formula  space group  system  functional  remark  result  lab value
PCl2Br  P1  -  HSE06+D3(BJ)  -  atomic volume 31 Å^3/atom  -
ZnO  P3m1  biaxial ε∥ = +2.4%, (0001) plane  r2SCAN  -  calculated minimum vertical band gap 1.139 eV  unstrained ZnO (hexagonal, P63mc): band gap = 3.35 eV
Ta4MnCo  I422  -  HSE06  -  wavenumber of the lowest-lying optical phonon at the Brillouin zone centre (negative if imaginary) -91.21 1/cm  -
AuZr2Y  P4mm  -  PBEsol  -  stiffness matrix element C13 74.37 GPa; stiffness matrix element C33 104.0 GPa; stiffness matrix element C44 57.62 GPa; polarization-averaged intraband plasma energy 3.446 eV; ħω_p,ab 3.645 eV; ħω_p,c 3.010 eV  -
KHO  Cmc21  -  PBEsol  -  static εr 8  -
ordered Be2ZnS1.5Se1.5  P3m1  -  PBEsol  -  Debye temperature ΘD from the average sound velocity 429.0 K  -
wurtzite-derived Zn2SbN3  -  -  MS-PBEl  -  calculated bandgap 0.3 eV  Zn2SbN3 (alloy, P63mc): band gap = 1.55 eV (film, 4.25 K, near-band-edge photoluminescence)
wurtzite MgSe  -  biaxial ε∥ = -3%, (10-10) plane  PBEsol+D3(BJ)+SOC  -  calculated bandgap 2.5 eV  unstrained MgSe (zinc blende, F-43m): band gap = 4.05 eV (300 K)
NiPtCo2Cu2  P4/mmm  biaxial ε∥ = +1%, (001) plane  WC  -  atomic volume 12 Å^3/atom  -
SrCO3  R3m  under uniaxial strain of +2% in the [1-100] direction, other dimensions fixed  LDA  -  direction-averaged optical dielectric constant 2.878; directionally averaged long-wavelength refractive index 1.696  unstrained SrCO3 (Pnma): refractive index = 1.61 (at 589 nm)
PtCo2Ti  P4/mmm  biaxial ε∥ = -1.5%, (001) plane  r2SCAN  doubtful  atomic volume 13 Å^3/atom  -
Nb2Sc5O12  C2/m  -  HSE06  -  density of states within about 0.4 eV of the Fermi energy 0.050 states/eV per atom  -
InPdRuCd  F-43m  -  PET-OMat-S (machine-learned potential)  -  Voigt–Reuss–Hill shear modulus 52.15 GPa; Young's modulus (Voigt–Reuss–Hill average) 138.7 GPa; stiffness matrix element C11 173.1 GPa; stiffness matrix element C12 116.8 GPa; stiffness matrix element C44 78.79 GPa; VRH Poisson's ratio 0.330  -
GaCu2Zr  Fm-3m  -  HISS+SOC  without LO-TO splitting  top zone-centre optical mode 225 1/cm  -
ordered PbSi1.5Ge2.5  R3m  cell parameters taken from Sn2Si3Ge5  r2SCAN  -  density of states within about 0.2 eV of the Fermi energy 0.095 states/eV per atom  -
BiSrKI6  P312  -  PBEsol  -  stiffness matrix element C33 9.97 GPa; stiffness matrix element C44 3.42 GPa; VRH Poisson's ratio 0.360; isotropic aggregate VP 1.785 km/s; transverse elastic wave velocity in the polycrystal 0.835 km/s; Debye temperature ΘD from the average sound velocity 77.61 K  -
CuAgCa2S4  C2/m  -  r2SCAN  without LO-TO splitting  top zone-centre optical mode 314 1/cm  -
SnFeAg2S4  Fmm2  -  rev-vdW-DF2  -  magnetic moment per atom 0.0 μB per atom  -
ordered ScClI0.5Br1.5  P1  -  PET-MAD-S 1.6+D3(BJ) (machine-learned potential)  -  Voigt–Reuss–Hill shear modulus 7.17 GPa; Young's modulus (Voigt–Reuss–Hill average) 18.09 GPa; maximum zone-centre vibrational frequency of the computational cell 323.7 1/cm; formation energy referenced to the C2/m phases of ScClI2 and ScClBr2 2.995 meV per atom; VRH Poisson's ratio 0.261  -
ordered Cd0.6Hg0.4S0.2Te0.8  R3m  -  r2SCAN  doubtful  Tr(κL)/3 at room temperature 1.092 W/(m K); 300 K lattice thermal conductivity (LTC) transverse to the c axis 1.246 W/(m K); phonon thermal conductivity along the c-axis at room temperature 0.783 W/(m K); isotopically pure lattice thermal conductivity κ_pure at room temperature, averaged over x, y and z 1.096 W/(m K)  -
WVC  P31m  -  PBEsol  -  wavenumber of the lowest-lying optical phonon at the Brillouin zone centre (negative if imaginary) 137.5 1/cm; phonon contribution to the basal-plane electrical resistivity at room temperature 36.53 μΩ-cm; phonon-limited resistivity along the c axis at room temperature 26.35 μΩ-cm; electron-phonon coupling strength λ 0.450; average distance an electron travels between collisions at room temperature 3.814 nm  -
ordered Ba0.5Ca0.5I0.25Br1.75  Cm  -  rVV10  -  effective mass of electrons 0.43 m₀  -
ZrTaN2  P-62m  -  WC  -  density of states within about 0.4 eV of the Fermi energy 0.514 states/eV per atom  -
TiGe  P4/mmm  -  PBEsol  -  density of states within about 0.2 eV of the Fermi energy 0.577 states/eV per atom; polarization-averaged intraband plasma energy 5.497 eV; ħω_p,ab 5.878 eV; ħω_p,c 4.642 eV; direction-averaged ρλ 9.959 10⁻¹⁶ Ω m²; bulk resistivity × MFP, basal plane 8.884 10⁻¹⁶ Ω m²  -